## rock salt ZrC (space group No. 225)
r2SCAN meta-GGA results
mean atomic volume: 13.1 A^3/atom
measured: volume 12.98 Å³/atom (298 K, diffraction)

## D023 MgAg3 (space group No. 139), spin-orbit: if heavy
phonons alone in r2SCAN, at 300 K results
phonon-limited electrical resistivity at 300 K (r2SCAN, including any spin-orbit correction): 3.60 μΩ-cm
r2SCAN electron mean free path at 300 K, including any spin-orbit correction: 32.5 nm